BiSbTe3 in P2/m, #10; r²SCAN+rVV10 (remark: doubtful: it includes the strain energy of another functional's geometry); formation energy -0.19 eV atom⁻¹
Si2GeO6 in C2, -1.5% uniaxial strain along [100]; GLLB-SC; calculated electronic band gap 7.89 eV
CuAu-type In0.5Ga0.5As, uniaxial [110] strain of +1.5%; PBE; minimum optical phonon frequency ω_min at the Γ point (imaginary modes negative) 59.49 cm⁻¹
Pb2SSe in R-3m, +4.5% biaxial strain in the (0001) plane; PBE (remark: without LO-TO splitting); highest-frequency Γ mode without LO–TO splitting 169 cm⁻¹
ordered Hf0.5Ti0.5O2 in Pmmm, #47, under biaxial strain of -2% in the (001) plane; r2SCAN (remark: doubtful); E(ε) − E(0) 19.11 meV/atom
ordered Sn0.125Si0.375Ge0.5 in P-43m, #215; MACE-MPA-0 (machine-learned potential); formation energy 0.07 eV atom⁻¹
CeFeSi in P4/nmm; PBEsol; highest spin moment of any atom 0.194 μB
TaAlO4 in P-1, #2, 71% unlike-species pairs, P-1 ordering; MACE-MPA-0 (machine-learned potential); energy relative to the ordered C2/m structure 8.185 meV/atom
Ru6LaDyC4 in P6/mmm, #191; PBE; mean atomic volume 12.8 Å^3/atom
Al2NiTi in Pmc2_1, #26; EAM (force field); minimum optical phonon frequency ω_min at the Γ point (imaginary modes negative) 101.1 cm⁻¹
Nb2TaC3 in P-3m1, #164, under biaxial strain of +0.8% in the (0001) plane; PBE; (0001) out-of-plane strain -0.554 %
Ti2ZrMoSi4 in Pm, +2.4% uniaxial strain along [100]; PBE; largest Si–ligand distance in the first coordination shell 2.868 Å; average transverse strain -0.598 %
TaGe in P6_3/mmc, #194; PET-OMat-S (machine-learned potential); mean atomic volume 22.2 Å^3/atom
SnO2 in P3121; LDA; mean atomic volume 14.3 Å^3/atom; vs experiment: SnO2 (P42/mnm): volume 11.91 Å³/atom (diffraction)
TaScSr2O6 in P4/mmm, #123; PBE (remark: doubtful); me* 0.45 m0
TiSi in Cmmm, #65, uniaxial [001] strain of -1%; LDA; mean atomic volume 13.7 Å^3/atom
B2 AuZn in Pm-3m, at 12 GPa; PBE (remark: without LO-TO splitting); highest-frequency Γ mode without LO–TO splitting 166 cm⁻¹
Sc2InGaO6 in P-3m1, -0.75% uniaxial strain along [0001]; r²SCANh; calculated lowest direct band-gap energy E_dir 3.329 eV
InSc2BN4 in Cm; RPBE (remark: doubtful: this method may have relaxed the cell to another structure than the given one); calculated electronic band gap 0.91 eV
TiTaSi2 in Cmmm, #65; MACE-MPA-0 (machine-learned potential); incompressibility 165 GPa
SnWS4 in Cmmm, #65, under 3 GPa pressure; r2SCAN; DOS near EF (about ±0.2 eV) 0.376 states/eV per atom
Sn2Hg in Fm-3m, #225; r2SCAN; single-crystal elastic constant C11 57.38 GPa; single-crystal elastic constant C12 48.67 GPa; single-crystal elastic constant C44 -12.84 GPa
3R β-In2Se3; optB88-vdW; DOS near EF (about ±0.2 eV) 0.098 states/eV per atom
ZnMgNBr in R3m, #160; r²SCAN+D3(BJ); me* 0.19 m0
GaAlAsBi in Pmm2, +2% uniaxial strain along [001]; PBE; E(ε) − E(0) 1.877 meV/atom; σ (uniaxial, tension positive) 1.134 GPa
IrSi in P213; r2SCAN; minimum optical phonon frequency ω_min at the Γ point (imaginary modes negative) 117.9 cm⁻¹
FeCr5Se3Te3 in P3m1, #156; PBEsol; mean atomic volume 18.4 Å^3/atom
CSiO4 in C222_1, #20; PBE; incompressibility 55 GPa
AlLuSi2O7 in C2/c, #15; PBEsol (remark: doubtful); mh* (harmonic average over directions) 2.156 m0
SbAs in R3m, #160; SevenNet-0 (machine-learned potential); mean atomic volume 26.7 Å^3/atom; vs experiment: SbAs (R-3m): volume 25.35 Å³/atom (diffraction)
ordered KO3Br0.5Cl0.5 in R3m, #160, uniaxial [1-100] strain of +1.2%; PBEsol; mean atomic volume 16.8 Å^3/atom
ZnMnSb2O7 in C2, #5, uniaxial [010] strain of -0.8%; LDA; mean atomic volume 13.6 Å^3/atom